According to DFT-HSE06, Cs2K4Pd3C6 [C222_1] has a computed band gap of 2.4 eV.

At the DFT-r2SCAN level, Li3GeSb3Te7 [R3m] shows a computed band gap of 0.9 eV.

According to DFT-HSE06, BaCu2GeTe4 [P3121] has a computed band gap of 0.9 eV.

At the DFT-HSE06 level, Cs2CdGeO4 [Pca2_1] shows a computed band gap of 4.2 eV.

At the DFT-r2SCAN level, ZnSc12N13 [I4/m] shows a computed band gap of 0.0 eV.

According to DFT-HSE06, NaAgCu2O4 [C2/m] has a computed band gap of 1.2 eV.

According to r2SCAN+U, Zn2Ni11O13 [Immm] has a computed band gap of 3.1 eV.

According to DFT-r2SCAN, MnCo2Al4 [R-3m] has a computed band gap of 0.0 eV.

According to DFT-HSE06, RbCrVO3F3 [P21/m] has a computed band gap of 3.2 eV.

When Y3Al5O12 (Ia-3d) is measured, the optical gap is 6.2 eV (garnet, approximate, ultraviolet absorption). At the DFT-HSE06 level, yttrium aluminum garnet (YAG) shows a computed band gap of 6.3 eV.

At the DFT-HSE06 level, LaYNb2O2N4 [Pmc2_1] shows a computed band gap of 2.3 eV.

As measured, LaCoO3 (R-3c) has a band gap of 0.6 eV (rhombohedral distorted perovskite). At the DFT-HSE06 level, LaCoO3 [R-3c] shows a computed band gap of 2.6 eV.

At the DFT-r2SCAN level, SmPd5Cu4 [Cmmm] (remark: 4f levels left out) shows a computed band gap of 0.0 eV.

According to DFT-HSE06, K3CuSn2Si2 [Pmmn] has a computed band gap of 1.2 eV.

At the DFT-HSE06 level, MgBe3Se4 [P-4m2] shows a computed band gap of 3.5 eV.

At the r2SCANh level, Na2Zn4W4SiO16F6 [C2/m] shows a computed band gap of 4.4 eV.

According to r2SCANh, Zn3ZrTi2N6 [Pna2_1] has a computed band gap of 3.4 eV.

At the DFT-HSE06 level, CuBe2BS4 [I-42m] shows a computed band gap of 3.4 eV.

According to DFT-HSE06, K3Na2LiAsP17 [P1] has a computed band gap of 2.3 eV.

According to DFT-HSE06, LiBeAl3(NO2)F13 [R3m] has a computed band gap of 5.2 eV.

According to G0W0 with spin-orbit coupling, CdGe2Se [Pmn2_1] has a computed band gap of 0.7 eV.

According to DFT-HSE06, NOF3 (trifluoramine oxide) [R3m] has a computed band gap of 7.8 eV.

At the DFT-r2SCAN level, ThIrSb [F-43m] shows a computed band gap of 0.5 eV.

At the DFT-HSE06 level, AlBO3 (aluminum orthoborate) [P6_322] shows a computed band gap of 5.5 eV.